Computed values

| Formula | Symmetry | Functional | Atomic volume [A^3/atom] | measured |
|---|---|---|---|---|
| cubic Ho3Ni6Ge2 | Im-3m | DFT (r2SCAN) | 15.2 | - |
| monoclinic In2AlAs3 | Cc | r2SCAN+rVV10 | 26.1 | - |
| orthorhombic Al5Zr16N12 | Pmma | DFT (r2SCAN) | 14.0 | - |
| BiB3O6 | C2 | r2SCAN+rVV10 | 10.8 | volume 11.13 Å³/atom (diffraction) |